Calculated properties

Compound; Space group; System; Theory; Remark; Result; observed
CaCeCuO4; Aem2; -; DFT (LDA); -; "lattice constant a 5.463 Å; lattice constant b 5.090 Å; lattice constant c 12.01 Å; density 6.121 g/cm³; mean distance to the nearest neighbour 2.031 Å; shortest distance from Ca to its first shell of neighbours 2.206 Å"; -
InAl2P3; P3m1; at 4 GPa; PBE+D3(BJ); -; volume 20.9 Å³/atom; -
alpha-Zr; P63/mmc; -1.2% biaxial strain in the (0001) plane; DFT-PBEsol; -; volume 22.2 Å³/atom; unstrained Zr (P63/mmc): volume = 23.28 Å³/atom (diffraction)
Co2P; Fm-3m; +2.25% biaxial strain in the (001) plane, other dimensions held; DFT-PBEsol; -; "mean Fermi velocity 4.578 10⁵ m/s; energy relative to the unstrained cell 19.83 meV/atom; mean in-plane stress, positive in tension 12.08 GPa"; -
Ti2NbN3; P-3m1, #164; -; revTPSS; doubtful: it includes the strain energy of another functional's geometry; energy of formation -1.51 eV/atom; -
SrReO3; P63mc, #186; -; DFT-r2SCAN; -; density of states within about 0.2 eV of the Fermi level 0.423 states/eV per atom; -
rhombohedral bismuth triselenide; R-3m, #166; at 6 GPa; GFN1-xTB (tight binding); -; lowest optical phonon at the zone centre (negative if imaginary) 52.83 cm⁻¹; -
ScSbSeTe2; P21/m, #11; -; DFT-PBEsol; -; hole mass (harmonic mean over directions) 0.504 m_e; -
MnFe3PdNi3; P4mm, #99; +1% [110] uniaxial strain, lateral dimensions fixed; DFT-PBE; -; "density of states within about 0.2 eV of the Fermi level 0.771 states/eV per atom; spin polarisation near the Fermi level -54.05 %; largest spin moment on one atom 3.504 μB; energy relative to the unstrained cell 0.819 meV/atom; uniaxial stress, positive in tension 2.175 GPa"; -
Co2AgCu3; Pm; -; RPBE; -; volume 13.2 Å³/atom; -
vacancy-ordered double perovskite cesium hexachlorostannate(IV); Fm-3m, #225; -; GLLB-SC; doubtful; hole mass (harmonic mean over directions) 2.335 m_e; -
diamond cubic elemental silicon; Fd-3m, #227; -; WC; without LO-TO splitting; top optical phonon 509 cm-1; highest zone-centre phonon = 520 cm⁻¹ (Raman scattering)